Computed values

According to DFT-r2SCAN, CaGaB3O7 (Cmme) has an electron band mass of 0.65 m_0.
At the DFT-r2SCAN level, V<sub>6</sub>MoCr (Cmmm, orthorhombic) shows an average volume per atom of 13.4 Å³ per atom.
At the r2SCAN with spin–orbit coupling level, Y<sub>3</sub>MgCo<sub>2</sub> (P4/mmm, tetragonal) shows a MCA constant of -0.13 MJ/m³, an E<sub>MCA</sub> of -0.053 meV per magnetic atom and a spin magnetization μ₀M of 0.12 T.
Measurements on CoBr2 (P-3m1) find a Curie-Weiss temperature of -20 K (powder). At the r2SCAN+U+rVV10 level, CoBr2 (P-3m1) shows a Weiss constant θ of 4.6 K.
According to r2SCAN+rVV10, Y<sub>4</sub>InTe<sub>3</sub> (Cmmm, orthorhombic) has a 5s orbital population per Te atom (occupied states) of 1.6, a mean energy of the filled tellurium 5s states measured from the Fermi level of -12.64 eV, a 5p orbital population per Te atom (occupied states) of 4.5 and a mean energy of the filled tellurium 5p states measured from the Fermi level of -4.29 eV.
According to DFT-r2SCAN, cubic antiperovskite MgNi<sub>3</sub>C has a magnetic Curie temperature of 33 K, a mean-field critical temperature of 38 K, a Weiss constant θ of 38 K and a magnon energy bandwidth of 152 meV.
According to DFT-r2SCAN, TiMn<sub>4</sub>Pd<sub>15</sub> (P4/mmm, tetragonal) has a bulk resistivity times mean free path along the axis where the product is largest of 27.0 ×10⁻¹⁶ Ω m².
At the DFT-r2SCAN level, 1T-LiTiS<sub>2</sub> shows a bulk resistivity times mean free path along the axis where the product is largest of 112 ×10⁻¹⁶ Ω m² and a transport spin polarization of 45 %.
According to r2SCAN+rVV10, Ba<sub>2</sub>BiSbSe<sub>5</sub> (Cmc2<sub>1</sub>, orthorhombic) has an average volume per atom of 31.0 Å³ per atom.
In experiments on C4H5N3O5 (Cmc21), the volume is 9.65 Å³/atom (150 K, diffraction). According to r2SCAN+rVV10, C<sub>4</sub>H<sub>5</sub>N<sub>3</sub>O<sub>5</sub> (Cmc2<sub>1</sub>, orthorhombic) has an average volume per atom of 9.2 Å³ per atom.
According to DFT-r2SCAN, Na<sub>3</sub>Ga(PO<sub>4</sub>)<sub>2</sub> (P-1, triclinic) has an electron band mass of 0.53 m_0.
According to r2SCAN+rVV10, K3PaSe4 (Cmmm) has a Pa–Se nearest-neighbor distance of 2.69 angstrom and a K–Se nearest-neighbor distance of 3.19 angstrom.